{"compound": "zinc chromite", "space_group": "I4_1/amd, no. 141", "system": "neutral vacant oxygen site, cell size N_atoms = 28", "method": "HSE06", "calculated widest gap near the Fermi level [eV]": 2.772, "calculated gap between filled and empty levels [eV]": 2.772, "net spin moment of the cell [μB]": 0.000, "largest spin moment on one atom [μB]": 3.016}
{"compound": "AlIn2ScO6", "space_group": "R3, no. 146", "system": "neutral lithium interstitial defect, cell size N_atoms = 40", "method": "PBEsol", "calculated widest gap near the Fermi level [eV]": 2.698, "calculated gap between filled and empty levels [eV]": 0.000}
{"compound": "AlGa2InO6", "space_group": "R3, no. 146", "system": "tin substitutional on indium, 1-in-4 replacement", "method": "PW91", "calculated widest gap near the Fermi level [eV]": 2.412, "calculated gap between filled and empty levels [eV]": 0.000}
{"compound": "PdScSb", "space_group": "Imm2, no. 44", "system": "with +0.75% equibiaxial strain parallel to (110) in the ordered crystal's frame", "method": "HSEsol", "calculated widest gap near the Fermi level [eV]": 0.430, "calculated gap between filled and empty levels [eV]": 0.430, "lab value": "unstrained PdScSb (F-43m): band gap = 0.23 eV"}
{"compound": "α-lithium nitridoborate", "system": "zinc substitutional on boron, 1-in-4 replacement", "method": "HSEsol", "calculated widest gap near the Fermi level [eV]": 3.438, "calculated gap between filled and empty levels [eV]": 0.000}
{"compound": "GeSiO4", "space_group": "Cmmm, no. 65", "system": "neutral silicon on the germanium site, cell size N_atoms = 24", "method": "PBEsol", "calculated widest gap near the Fermi level [eV]": 2.731, "calculated gap between filled and empty levels [eV]": 2.731}
{"compound": "NbTaK2O6", "space_group": "P4/mmm, no. 123", "system": "chlorine substitutional on oxygen (next to 2 Ta), doped with 16.7% chlorine", "method": "PBE", "remark": "doubtful", "calculated widest gap near the Fermi level [eV]": 0.915, "lab value": "undoped KTa0.5Nb0.5O3 (alloy): band gap = 3.6 eV"}
{"compound": "SnSiO4", "space_group": "Cmmm, no. 65", "method": "mBJ", "calculated widest gap near the Fermi level [eV]": 3.688, "calculated gap between filled and empty levels [eV]": 3.688}
{"compound": "GaAl5NP2As3", "space_group": "Cm, no. 8", "system": "antimony substitutional on phosphorus (site 2 of 2), 1-in-6 replacement", "method": "r2SCAN0+D4", "calculated widest gap near the Fermi level [eV]": 1.342, "calculated gap between filled and empty levels [eV]": 1.342}
{"compound": "cristobalite-type boron arsenate", "system": "phosphorus substitutional on arsenic, 1-in-5 replacement", "method": "PBE", "calculated widest gap near the Fermi level [eV]": 4.772, "calculated gap between filled and empty levels [eV]": 4.772}
{"compound": "6H-zinc(II) selenide", "system": "indium substitutional on zinc (site 1 of 3), 1-in-18 replacement", "method": "PBE", "calculated widest gap near the Fermi level [eV]": 1.089, "calculated gap between filled and empty levels [eV]": 0.000, "lab value": "undoped ZnSe (zincblende, F-43m): band gap = 2.7 eV (298 K)"}
{"compound": "Cd3Hg2Te5", "space_group": "Cm", "system": "Sb substituting for Te (site 4 of 5), 1 in 15", "method": "r2SCAN", "calculated widest gap near the Fermi level [eV]": 0.218, "calculated gap between filled and empty levels [eV]": 0.000}
{"compound": "Cd10SSe9", "space_group": "P1, no. 1", "method": "PBE0@PBE", "calculated widest gap near the Fermi level [eV]": 2.151, "calculated gap between filled and empty levels [eV]": 2.151}
{"compound": "Ga3As2Sb", "space_group": "P3m1, no. 156", "method": "mBJ", "calculated widest gap near the Fermi level [eV]": 0.382, "calculated gap between filled and empty levels [eV]": 0.382}
{"compound": "α-quartz SiO2", "space_group": "P3221", "method": "LDA", "calculated widest gap near the Fermi level [eV]": 5.619, "calculated gap between filled and empty levels [eV]": 5.619, "lab value": "band gap = 9.0 eV (quartz, approximate)"}
{"compound": "vacancy-ordered double perovskite rubidium hexachlorostannate", "system": "aluminum substitutional on tin, 1-in-4 replacement", "method": "PBE+D3(BJ)", "calculated widest gap near the Fermi level [eV]": 2.527, "calculated gap between filled and empty levels [eV]": 0.000, "lab value": "undoped Rb2SnCl6 (Fm-3m): optical gap = 4.42 eV (powder, diffuse reflectance)"}
{"compound": "aluminium phosphate", "space_group": "I-4, no. 82", "system": "(001) biaxial strain, ε_∥ = -1%", "method": "LDA", "calculated widest gap near the Fermi level [eV]": 5.710, "calculated gap between filled and empty levels [eV]": 5.710, "lab value": "unstrained AlPO4 (phase not stated): optical gap = 8.1 eV"}
{"compound": "2H-silicon carbide", "system": "neutral lithium interstitial defect, cell size N_atoms = 36", "method": "HSEsol", "calculated widest gap near the Fermi level [eV]": 2.949, "calculated gap between filled and empty levels [eV]": 0.000, "lab value": "undoped SiC (2H, P63mc): band gap = 3.2 eV"}
{"compound": "Ge3Si3N8", "space_group": "Pm", "method": "HSE03", "calculated widest gap near the Fermi level [eV]": 4.627, "calculated gap between filled and empty levels [eV]": 4.627}
{"compound": "YScAlN3", "space_group": "P1", "system": "Zr substituting for Sc (site 2 of 2), 1 in 4", "method": "LDA", "calculated widest gap near the Fermi level [eV]": 0.239, "calculated gap between filled and empty levels [eV]": 0.000}
{"compound": "SnSb2Se2Te2", "space_group": "R3m, no. 160", "system": "aluminum substitutional on tin, 1-in-4 replacement", "method": "r2SCAN", "calculated widest gap near the Fermi level [eV]": 0.293, "calculated gap between filled and empty levels [eV]": 0.000}
{"compound": "GaAl7P4As4", "space_group": "Pmm2, no. 25", "system": "neutral arsenic on the phosphorus site (next to 4 Al), cell size N_atoms = 32", "method": "PBE0@PBE", "remark": "doubtful", "calculated widest gap near the Fermi level [eV]": 2.564}
{"compound": "PbSn2C3", "space_group": "P3m1", "method": "HSE03", "calculated widest gap near the Fermi level [eV]": 0.644, "calculated gap between filled and empty levels [eV]": 0.644}
{"compound": "LiCuO", "space_group": "Cmme", "system": "neutral Li-on-Cu antisite, 24-atom cell", "method": "B3LYP", "calculated widest gap near the Fermi level [eV]": 3.100, "calculated gap between filled and empty levels [eV]": 3.100}
{"compound": "xenotime yttrium orthophosphate", "system": "neutral vacant phosphorus site, cell size N_atoms = 36", "method": "HSE06@PBE", "calculated widest gap near the Fermi level [eV]": 3.169, "calculated gap between filled and empty levels [eV]": 1.818, "net spin moment of the cell [μB]": 5, "largest spin moment on one atom [μB]": 0.814, "lab value": "undoped YPO4 (I41/amd): optical gap = 8.55 eV (powder, 7 K, exciton peak in VUV luminescence excitation spectrum)"}
{"compound": "Zn5Mg2O7", "space_group": "R3m, no. 160", "system": "silver substitutional on magnesium (site 2 of 2), 1-in-6 replacement", "method": "HSE06", "calculated widest gap near the Fermi level [eV]": 1.601, "calculated gap between filled and empty levels [eV]": 0.844, "net spin moment of the cell [μB]": 1, "largest spin moment on one atom [μB]": 0.366}
{"compound": "CdTe", "space_group": "R3m", "system": "under +1% of biaxial strain in the (111) plane", "method": "r2SCAN", "calculated widest gap near the Fermi level [eV]": 1.174, "calculated gap between filled and empty levels [eV]": 1.174, "lab value": "unstrained CdTe (sphalerite, F-43m): band gap = 1.5 eV (at Γ)"}
{"compound": "potassium tetrachloroaurate(III)", "space_group": "P2_1/c, no. 14", "method": "MS2", "calculated widest gap near the Fermi level [eV]": 2.660, "calculated gap between filled and empty levels [eV]": 1.862}
{"compound": "Ga2BP3", "space_group": "Cc, no. 9", "system": "selenium substitutional on phosphorus (site 2 of 3), 1-in-18 replacement", "method": "optB88-vdW", "calculated widest gap near the Fermi level [eV]": 1.070, "calculated gap between filled and empty levels [eV]": 0.000}
{"compound": "ZnMgSi2O6", "space_group": "R3, no. 146", "system": "neutral zinc on the magnesium site, cell size N_atoms = 40", "method": "optB88-vdW", "calculated widest gap near the Fermi level [eV]": 4.596, "calculated gap between filled and empty levels [eV]": 4.596}
{"compound": "Sn2S3Se", "space_group": "Ima2, no. 46", "system": "iron substitutional on tin (next to 5 S and 1 Se), 1-in-8 replacement", "method": "PBEsol0", "calculated widest gap near the Fermi level [eV]": 1.711, "calculated gap between filled and empty levels [eV]": 1.711, "net spin moment of the cell [μB]": 2, "largest spin moment on one atom [μB]": 2.493}
{"compound": "SnGeSi2O8", "space_group": "Cmmm, no. 65", "system": "neutral vacant oxygen site (next to 1 Ge and 2 Si), cell size N_atoms = 24", "method": "HSE06@PBE", "calculated widest gap near the Fermi level [eV]": 3.925, "calculated gap between filled and empty levels [eV]": 3.925}